| Crystal | Space group | System | measured | Theory | Remark | V/N [Å^3/atom] |
|---|---|---|---|---|---|---|
| WMoO6 | No. 143 | m/n superlattice, m = 1, n = 1 | - | PBEsol | - | 12.0 |
| HfZrSn2S8 | P21/m | 2 + 2 superlattice | - | rev-vdW-DF2 | - | 22.8 |
| Os2Y | No. 227 | - | - | HSE06 | - | 17.7 |
| RhCaSiN | No. 129 | - | - | HSE06 | - | 15.6 |
| AuTa3 | No. 123 | - | AuTa3 (Pm-3n): volume = 17.78 Å³/atom (diffraction) | EAM (force field) | doubtful: it relaxed to a cell whose proportions differ from the given one's by over 8% | 18.4 |
| CaYS2 | P4/mmm | - | - | HSE06 | - | 21.6 |
| SnGa2Al2Ca2Ge | No. 35 | m/n superlattice, m = 2, n = 2 | - | vdW-DF2 | - | 24.2 |
| CeIrSi | I41md | - | CeIrSi (P213): volume = 20.75 Å³/atom (diffraction) | HSE06 | - | 19.7 |
| CaCoRuSiGe | P4mm | 2 + 2 superlattice | - | r²SCAN | - | 16.4 |
| L12 MnNi3 | Pm-3m | - | volume = 11.60 Å³/atom (diffraction) | LDA | - | 10.3 |
| NbVCr4 | F-43m | 1 + 1 superlattice | - | vdW-DF3-opt1 | - | 12.9 |
| VIr3 | Pm-3m | - | volume = 13.83 Å³/atom (diffraction) | MACE-MPA-0 (machine-learned potential) | - | 14.2 |